DFT results

With PET-OMat-S (machine-learned potential), we obtain for Sn3Ge (space group Fm-3m) a V/N of 25.8 Å3/atom.

With HSE06 hybrid DFT, we obtain for In3GaN2As2 (space group Cm) (+0.5% biaxial strain in the (010) plane) a V/N of 19.9 Å3/atom.

Calculations on hexagonal Ni3In intermetallic (space group P63/mmc) (ε_[1-100] = -0.8%, uniaxial) with PET-OMat-S (machine-learned potential) yield a V/N of 13.0 Å3/atom.

Experiment gives MgS (Fm-3m) a volume of 17.61 Å³/atom (diffraction). With AM05, we obtain for wurtzite magnesium sulfide a V/N of 23.3 Å3/atom.

Calculations on rhombohedral Zr2Mo3Ir intermetallic (space group R-3m) with HSE06 hybrid DFT yield a V/N of 17.5 Å3/atom.

Calculations on trigonal Ta3MoAl2C2 (tantalum molybdenum aluminum carbide) (space group P3m1) with r2SCAN+SOC yield a V/N of 14.0 Å3/atom.

Experimentally, unstrained Mo (Im-3m) has a volume of 15.57 Å³/atom (diffraction). With revTPSS, we obtain for body-centered cubic molybdenum (under biaxial strain of +0.8% in the (111) plane) a V/N of 15.7 Å3/atom.

With MACE-MPA-0 (machine-learned potential), we obtain for tetragonal SrNiAlGe2 (strontium nickel aluminum germanide) (space group I4mm) a V/N of 19.6 Å3/atom.

With PET-MAD-S 1.6 (machine-learned potential), we obtain for trigonal GaAl3N4 (gallium aluminum nitride) (space group P3m1) a V/N of 10.7 Å3/atom.

With r2SCAN+rVV10, we obtain for trigonal Hf2TaNbN4 (hafnium tantalum niobium nitride) (space group P3m1) a V/N of 11.1 Å3/atom.

With EAM (force field), we obtain for trigonal AlAu intermetallic (space group P-3m1) (superlattice with a 4 + 4 repeat) (remark: doubtful: it relaxed to a cell whose proportions differ from the given one's by over 8%) a V/N of 17.1 Å3/atom.

With MS1, we obtain for orthorhombic Mg3ZnO4 (magnesium zinc oxide) (space group Cmmm) (under biaxial strain of +3.6% in the (001) plane) a V/N of 10.0 Å3/atom.

With PET-OMat-S+D3(BJ) (machine-learned potential), we obtain for monoclinic MgHg2Cl6 (magnesium mercury chloride) (space group C2/m) a V/N of 25.0 Å3/atom.

With AM05, we obtain for chalcopyrite zinc silicon phosphide a V/N of 18.8 Å3/atom.

With PBEsol+U, we obtain for cubic TaFePbSrO6 (space group F-43m) (remark: not the ground state) a V/N of 12.5 Å3/atom.

With GGA-PBEsol, we obtain for orthorhombic ZrWCoSi2 (zirconium tungsten cobalt silicide) (space group F222) a V/N of 14.9 Å3/atom.

With SCAN+rVV10, we obtain for tetragonal SrClI (space group P4/nmm) a V/N of 31.4 Å3/atom.

Calculations on monoclinic Zn2ScPd2 intermetallic (space group C2/m) with HSE12 yield a V/N of 16.1 Å3/atom.

With HISS, we obtain for SrAl2S4 (space group I422) a V/N of 23.4 Å3/atom.

Calculations on trigonal TiNbAlC (titanium niobium aluminum carbide) (space group P-3m1) with GGA-PBEsol yield a V/N of 14.0 Å3/atom.

With DFT-LDA, we obtain for GaAl3SbAs3 (space group R3m) (-3.6% uniaxial strain along [1-100]) a V/N of 23.2 Å3/atom.

Calculations on tetragonal Nb2Ti2CN3 (space group P4mm) with r2SCAN meta-GGA yield a V/N of 10.3 Å3/atom.

Calculations on cubic Nb2MoRu intermetallic (space group Fm-3m) with GGA-PBEsol yield a V/N of 15.8 Å3/atom.

Experiment gives unstrained BN (P63/mmc) a volume of 9.04 Å³/atom (diffraction). Calculations on h-BN (space group P63/mmc) (+1% uniaxial strain along [11-20]) with GFN1-xTB (tight binding) yield a V/N of 9.4 Å3/atom.